Simulation summary

We ran TM on CaAu2P in Cm and found that its average volume per atom is 21.3 A^3/atom.
When FeRuPt<sub>4</sub> in Cmmm is calculated with BEEF-vdW, the average volume per atom is 15.0 A^3/atom.
We ran Stillinger-Weber (force field) on Zn<sub>4</sub>S<sub>2</sub>SeTe in Pm (-1.6% [100] uniaxial strain) and found that its average volume per atom is 22.7 A^3/atom.
We ran SCAN on GaSiCN in P3m1 and found that its average volume per atom is 10.9 A^3/atom.
When Sc<sub>2</sub>In<sub>2</sub>BN<sub>5</sub> in R3m is calculated with HSE, the average volume per atom is 10.6 A^3/atom.
We ran LDA on Al<sub>8</sub>CuIr<sub>3</sub> in P422 and found that its average volume per atom is 15.2 A^3/atom.
When Ta in Im-3m (-0.5% biaxial strain in the (111) plane) is calculated with r2SCAN+SOC, the average volume per atom is 18.0 A^3/atom. Experiment gives unstrained Ta (Im-3m) a volume of 18.01 Å³/atom (diffraction).
When ZrTe<sub>2</sub> in R-3m (P = 3 GPa) is calculated with HSE06+D3(BJ), the average volume per atom is 27.0 A^3/atom.
We ran r²SCAN on MgCdSSe in Pmm2 (-0.8% isotropic strain within the (010) plane) and found that its average volume per atom is 25.5 A^3/atom.
We ran r²SCAN on B<sub>2</sub>NSb in R3m and found that its average volume per atom is 12.2 A^3/atom.
We ran GGA-PBEsol on YCoGe in P4/nmm and found that its average volume per atom is 17.5 A^3/atom.
We ran HSE on Sc2Ni5RhB4 in Cmmm and found that its average volume per atom is 10.7 A^3/atom.